compound  symmetry  system  theory  remark  result  measured
orthorhombic CaCo$_{2}$O$_{4}$  Pnma, orthorhombic  +1% [100] uniaxial strain, lateral dimensions fixed  PBEsol  -  theoretical VBM–CBM gap 0.38 eV  -
PbSrF4  R-3m  -  PW91  -  CBM effective mass 0.62 m_e  -
rocksalt CrN  -  -  LDA  not the ground state; doubtful: it includes the strain energy of another functional's geometry  formation enthalpy -0.63 eV/atom  formation enthalpy -123 kJ/mol (298 K)
trigonal TiPt$_{3}$Al$_{2}$  P$\bar{3}$m1, trigonal  -  PET-OMat-S (machine-learned potential)  -  formation enthalpy -0.95 eV/atom  -
trigonal ordered Mg$_{0.5}$Zn$_{0.5}$Se  P3m1, trigonal  -  SevenNet-0 (machine-learned potential)  without LO-TO splitting  highest phonon wavenumber at q = 0 (without LO–TO splitting) 266 cm-1  -
trigonal BeZnSe$_{2}$  P3m1, trigonal  -  revPBE  doubtful; without LO-TO splitting  highest phonon wavenumber at q = 0 (without LO–TO splitting) 686 cm-1  -
NaCl-type BaO  -  under an applied pressure of 2 GPa  LDA  -  CBM effective mass 0.46 m_e  BaO (phase not stated) at ambient pressure: electron mass 0.86 m_e (500 to 700 K, polaron, Hall mobility)
cubic NaMnF$_{3}$  Pm$\bar{3}$m, cubic  -  TPSS  -  maximum atom-resolved spin moment 4.463 μ_B  -
Sn3Si  P3m1  -3% biaxial strain in the (0001) plane, other dimensions held  PBE  -  theoretical VBM–CBM gap 0.00 eV  -
diamond-cubic Ge  Fd-3m  -  CHGNet 0.3.0 (machine-learned potential)  -  V/N 23.9 Å3/atom  volume 22.64 Å³/atom (298 K, diffraction)
willemite-II Si$_{3}$N$_{4}$  -  under an applied pressure of 15 GPa  GFN1-xTB (tight binding)  -  V/N 9.8 Å3/atom  Si3N4 (P63/m) at ambient pressure: volume 10.42 Å³/atom (diffraction)
orthorhombic RuNbO$_{4}$  Cmmm, orthorhombic  under uniaxial strain of +2.4% in the [010] direction  PBE  -  density of states N(E) averaged over approximately E$_{F}$ ± 0.2 eV 0.757 states/eV per atom  -
Nb  -  -  r2SCAN+SOC  -  V/N 18.0 Å3/atom  volume 18.07 Å³/atom (diffraction)
rutile WO$_{2}$  -  -  LDA  -  density of states N(E) averaged over approximately E$_{F}$ ± 0.2 eV 0.266 states/eV per atom  -
monoclinic TiHf$_{2}$VO$_{8}$  P2, monoclinic  -  MACE-MPA-0 (machine-learned potential)  without LO-TO splitting  highest phonon wavenumber at q = 0 (without LO–TO splitting) 736 cm-1  -
cubic WO$_{3}$  Pm$\bar{3}$m, cubic  -  PBE  -  V/N 14.1 Å3/atom  WO3 (P21/c): volume 13.22 Å³/atom (diffraction)
orthorhombic Ti$_{3}$VSi$_{8}$  Amm2, orthorhombic  (001) in-plane biaxial strain of -1.6%  r2SCAN  -  density of states N(E) averaged over approximately E$_{F}$ ± 0.4 eV 0.330 states/eV per atom; E$_{strain}$ 8.733 meV per atom; mean in-plane stress σ$_{∥}$ (positive = tensile) -6.471 GPa  -
Ba2MnMoO6  Fm-3m  at 4 GPa  PBE  -  net magnetization 0.40 μB per atom  -
Ga3P2N  Cmc21  +0.8% uniaxial strain along [001]  PBEsol  -  CBM effective mass 0.35 m_e  -
K2PtC2  P-3m1  +3% uniaxial strain along [11-20]  r2SCAN  doubtful  CBM effective mass 0.26 m_e  -
K2PtCl6  Fm-3m  fixed K2PtBr6 cell  RPBE  -  theoretical VBM–CBM gap 2.04 eV  -
ZrTi4N5  I4/m  +2% biaxial strain in the (001) plane  PBEsol  -  density of states N(E) averaged over approximately E$_{F}$ ± 0.2 eV 0.438 states/eV per atom; E$_{strain}$ 15.35 meV per atom; mean in-plane stress σ$_{∥}$ (positive = tensile) 11.84 GPa  -
MgHgTe2  R3m  -  SevenNet-l3i5 (machine-learned potential)  -  lowest zone-center optical phonon frequency (negative if imaginary) 28.05 cm-1  -
tetragonal NiAu  P4/mmm, tetragonal  AFM stacking of FM (001) layers  PBE  -  ρ 14.81 g cm⁻³; mean distance to the closest neighbouring atom 2.651 angstrom  -
L12 FePd3  Pm-3m  -  PBEsol  -  ρ 11.13 g cm⁻³; mean distance to the closest neighbouring atom 2.705 angstrom; unit-cell parameter a 3.825 angstrom; mean Pd-site bond distance (CN = 12) 2.705 angstrom  a = 3.854 Å (AuCu3 type, 296 K, partially ordered, 12% Pd on Fe sites, X-ray powder diffraction)
hexagonal LaCu$_{2}$  P6/mmm, hexagonal  under an applied pressure of 3 GPa  PBE  without LO-TO splitting  highest phonon wavenumber at q = 0 (without LO–TO splitting) 191 cm-1  -
diopside (CaMgSi2O6)  C2/c  -2% biaxial strain in the (001) plane  r2SCAN  doubtful  directional harmonic mean hole mass ⟨1/m$_{h}$*⟩⁻¹ 3.058 m_e  -
orthorhombic ordered Hf$_{0.25}$Zr$_{0.25}$Ti$_{0.5}$N  F222, orthorhombic  -  MACE-MPA-0 (machine-learned potential)  -  V/N 10.9 Å3/atom  -
TaPtTe4  P2/m  -  PBE  -  density of states N(E) averaged over approximately E$_{F}$ ± 0.2 eV 0.604 states/eV per atom  -
M'-type DyTaO$_{4}$  -  under uniaxial strain of -2% in the [010] direction  PBEsol  not the ground state  net magnetization 0.83 μB per atom  -
hexagonal La$_{2}$O$_{3}$  P$\bar{3}$m1, trigonal  (0001) in-plane biaxial strain of -2%  PET-MAD-S 1.6 (machine-learned potential)  -  E$_{strain}$ 10.26 meV per atom; mean in-plane stress σ$_{∥}$ (positive = tensile) -5.233 GPa  -
hexagonal Co$_{7}$Ge$_{4}$  P$\bar{6}$m2, hexagonal  (0001) in-plane biaxial strain of +1.5%  PW91  -  density of states N(E) averaged over approximately E$_{F}$ ± 0.4 eV 1.083 states/eV per atom; spin polarisation near the Fermi level -34.34 %; maximum atom-resolved spin moment 1.086 μ_B  -